ordered NiGe0.5Si0.5(010) surface in Pmc21, #26, 16.9 Å film; DFT (PBE); DOS within ~0.2 eV of EF 0.425 states/eV per atom
ordered BiOI0.5Br0.5 in Pmn21, #31; DFT (PBEsol); longitudinal sound speed in the polycrystalline material 2.686 km s⁻¹; polycrystalline shear wave velocity 1.474 km s⁻¹; Debye temperature (elastic) 171.3 K
ordered Si0.5Ge1.5As2O in P1, #1; HSE06 hybrid DFT; calculated band-gap energy 1.14 eV
ThPd in Pnma, (001) surface, 8.7 Å film; PET-MAD-S 1.6 (machine-learned potential); surface energy γ 1.43 J m⁻²
2H-tungsten ditelluride, atomically thin sheet, 4 layers; HSE06@PBE (remark: doubtful: the step to a band edge, which was taken from another method's bands, may not hold here); electron affinity χ 3.39 eV
NbC in F-43m, (110) surface, 8.6 Å film; rev-vdW-DF2; WF 4.27 eV; vs measured: NbC (Fm-3m): work function 4.1 eV
AuIn2Sn2 in C2/m, #12; DFT (PBE); shortest interatomic distance 2.972 angstrom
ordered PbZr0.5Ti0.5O3 in P4mm, #99, nitrogen incorporated on the oxygen sublattice (next to 1 Zr), 1 in 24; r2SCAN0 (remark: doubtful); total spin magnetic moment of the cell 1 Bohr magnetons
BiSbTe3, atomically thin sheet; revPBE+D3(BJ); ionization potential 4.95 eV
Mo3Re in P4/mmm, #123; r2SCAN meta-GGA; DOS within ~0.4 eV of EF 0.764 states/eV per atom
sodium antimonite in C2/c, #15, neutral antimony vacancy, 32-atom cell; r2SCAN meta-GGA; mean radial displacement of the defect's first coordination shell (positive outward) 0.581 angstrom; maximum host-atom displacement 1.236 angstrom
Ni3Fe, film with its surfaces parallel to the (111) planes, about 10 Å thick; DFT (PBE); magnetization M 1.23 μB/atom
MnP-type rhodium germanide(100) surface, 5.7 Å film; DFT (PBEsol) (remark: doubtful); DOS within ~0.2 eV of EF 0.678 states/eV per atom
TiNbC in P3m1, #156; SevenNet-l3i5 (machine-learned potential) (remark: doubtful: the cell is unstable against strain in DFT); GH 69.39 GPa; modulus of elasticity (Hill average) 177.0 GPa; C11 245.5 GPa; C12 62.08 GPa; C13 77.63 GPa; C33 257.9 GPa
ordered In0.375Al0.625P in Cm, #8, neutral indium self-interstitial, 32-atom cell, from the pure elements; DFT (PBEsol); formation energy 4.22 eV
CaC2-type lanthanum dicarbide(110) surface, 11.0 Å film; DFT (PBEsol); DOS within ~0.2 eV of EF 0.356 states/eV per atom